Computed values

Calculations on PdZn$_{3}$ (space group I4/mmm) with DFT-LDA yield a theoretical band gap E$_{g}$ of 0.00 eV. With HSE, we obtain for Mg10SeSTe8 (space group C222) a theoretical band gap E$_{g}$ of 3.03 eV. Calculations on the (110) face of MnGa$_{2}$O$_{4}$ (space group C2/m) (thickness t = 5.7 Å) with N12 (remark: not the ground state) yield a theoretical band gap E$_{g}$ of 0.63 eV. Calculations on YPd2Au8 (space group C2/m) with HSE yield a theoretical band gap E$_{g}$ of 0.00 eV. With HSE, we obtain for Ta2Ti3C5 (space group Immm) a theoretical band gap E$_{g}$ of 0.00 eV. Calculations on MgZrNi (space group P$\bar{6}$2m) with r²SCAN+rVV10 yield a theoretical band gap E$_{g}$ of 0.00 eV. Calculations on the (11$\bar{2}$0) face of Zr$_{2}$SbP (space group P6$_{3}$/mmc) (thickness t = 7.6 Å) with r²SCAN yield a theoretical band gap E$_{g}$ of 0.00 eV. Calculations on the (110) face of CuAsO$_{4}$ (space group I4$_{1}$md) (thickness t = 4.5 Å) with PBEsol+U yield a theoretical band gap E$_{g}$ of 0.94 eV. Calculations on a freestanding sheet of YInSe$_{3}$ (space group R3m) (3-layer-thick film) with HSE06+D3(BJ) (remark: doubtful: the run may have ended in a false, metastable or unconverged electronic or spin state) yield a theoretical band gap E$_{g}$ of 0.27 eV. Calculations on the (100) face of Cs$_{4}$RuO$_{4}$ (space group I4/m) (thickness t = 17.0 Å) with HSE (remark: not the ground state) yield a theoretical band gap E$_{g}$ of 1.43 eV. Calculations on the (311) face of fluorite-type RaF$_{2}$ (thickness t = 9.5 Å) with r²SCAN+SOC yield a theoretical band gap E$_{g}$ of 5.19 eV. With r²SCAN+SOC, we obtain for SrInClBr$_{2}$ (space group P2$_{1}$/m) a theoretical band gap E$_{g}$ of 3.21 eV. Calculations on the (101) face of Na$_{4}$SnSe$_{4}$ (space group P$\bar{4}$2$_{1}$c) (thickness t = 10.8 Å) with HSEsol yield a theoretical band gap E$_{g}$ of 2.63 eV. When bulk Na4SnSe4 (tetragonal) is measured, the band gap is 2.17 eV (single crystal). Calculations on Ba$_{3}$Sr$_{3}$Sn$_{2}$O$_{2}$ (space group R$\bar{3}$m) with vdW-DF2 yield a theoretical band gap E$_{g}$ of 0.00 eV. With HSE, we obtain for Ta2VFe (space group Fm-3m) a theoretical band gap E$_{g}$ of 0.00 eV. Calculations on the (11$\bar{2}$0) face of AuIn$_{2}$Sn$_{2}$Sb (space group R$\bar{3}$m) (thickness t = 5.4 Å) with r²SCAN yield a theoretical band gap E$_{g}$ of 0.00 eV. With GGA-PBEsol, we obtain for the (010) face of In$_{3}$Ga$_{2}$As$_{4}$Sb (space group Cm) (thickness t = 6.4 Å) a theoretical band gap E$_{g}$ of 0.28 eV. Calculations on CaLa$_{2}$Ag$_{6}$ (space group P6/mmm) with OFR2 yield a theoretical band gap E$_{g}$ of 0.00 eV. Calculations on the (11$\bar{2}$0) face of CaVB$_{4}$ (space group P6/mmm) (thickness t = 6.1 Å) with HSE yield a theoretical band gap E$_{g}$ of 0.00 eV. With HSE03, we obtain for Sc$_{3}$AsSeS (space group Imm2) a theoretical band gap E$_{g}$ of 0.00 eV. Calculations on the (110) face of Ti$_{5}$CN$_{4}$ (space group I4/mmm) (thickness t = 4.2 Å) with GGA-PBEsol yield a theoretical band gap E$_{g}$ of 0.00 eV. With r²SCAN-L, we obtain for Co$_{3}$Ni$_{2}$ (space group R$\bar{3}$m) a theoretical band gap E$_{g}$ of 0.00 eV. With HSE, we obtain for the (010) face of InAl$_{3}$P$_{3}$As (space group Cm) (thickness t = 4.0 Å) a theoretical band gap E$_{g}$ of 2.83 eV. Calculations on the (010) face of Pb$_{3}$Sn$_{2}$SeTe$_{4}$ (space group Imm2) (thickness t = 12.6 Å) with HSE yield a theoretical band gap E$_{g}$ of 1.12 eV. Calculations on HfRhCuZn (space group F$\bar{4}$3m) with HSE yield a theoretical band gap E$_{g}$ of 0.00 eV. Calculations on Co$_{5}$Cu$_{2}$ (space group C2/m) with r²SCAN yield a theoretical band gap E$_{g}$ of 0.00 eV. With r²SCAN, we obtain for Sc$_{2}$In$_{2}$TeSe$_{3}$ (space group R3m) a theoretical band gap E$_{g}$ of 0.69 eV. Calculations on the (10$\bar{1}$0) face of Fe$_{2}$PtNi (space group R$\bar{3}$m) (thickness t = 6.0 Å) with HSE yield a theoretical band gap E$_{g}$ of 0.00 eV. With HSE, we obtain for the (100) surface of AgTaO3 (space group P4/mbm) (5.5 Å film) a theoretical band gap E$_{g}$ of 3.87 eV. Calculations on TaTiNb$_{22}$ (space group C2/m) with HSE yield a theoretical band gap E$_{g}$ of 0.00 eV. Calculations on the (11$\bar{2}$0) face of Ta$_{2}$RuNiSi$_{2}$ (space group R3m) (thickness t = 10.2 Å) with optB86b-vdW yield a theoretical band gap E$_{g}$ of 0.00 eV. Calculations on the (001) face of TaNO (space group C2/m) (thickness t = 12.8 Å) with PBE0@PBE yield a theoretical band gap E$_{g}$ of 3.67 eV. In experiments on bulk TaNO (C2/m), the band gap is 2.03 eV (powder, optical).